First-principles data

With HSE03, we obtain for NbTiO4 in I-4m2 a net magnetization of 0.15 μB per atom.

With PBE, we obtain for the neutral point defect Li_i in GaP in R-3m (28-atom cell, Ga-rich) an energy of formation of 0.49 eV.

Calculations on the (11-20) facet of Co2PtNi2 in R3m (7.7 Å film) with EAM (force field) yield a surface energy σ of 2.30 J m-2.

With PBEsol, we obtain for the (100) facet of MoP2 in C2/m (7.4 Å film) a surface energy σ of 1.75 J m-2.

With optB86b-vdW, we obtain for the (001) facet of CoPtNi2Si4 in P2_1/m (7.7 Å film) a work function φ of 5.24 eV.

Calculations on a neutral Mg vacancy in spinel MgRh2O4 in Fd-3m (28-atom cell) with PBE yield an avg. 1NN radial relaxation around the defect (+ outward, − inward) of 0.172 Å and a largest displacement magnitude among host-lattice atoms of 0.173 Å.

Measurements on MgV2O6 (C2/m) find a = 9.28, b = 3.501, c = 6.731 Å (powder, X-ray diffraction, on the paper's own axes). With LDA, we obtain for MgV2O6 in C2/m an a-axis length of 9.139 Å, a unit cell dimension b of 3.449 Å, a cell length c of 6.548 Å, a density ρ of 3.916 g/cm^3, a ⟨d_NN⟩ of 1.737 Å and a conventional unit cell angle β of 114.1 degrees.

Experiment gives Cu2HgI4 (I-42m) a band gap of 1.96 eV (film, optical measurement). With PBE, we obtain for the (101) facet of β-Cu2HgI4 in I-42m (11.1 Å film) a theoretical minimum direct band gap of 0.952 eV.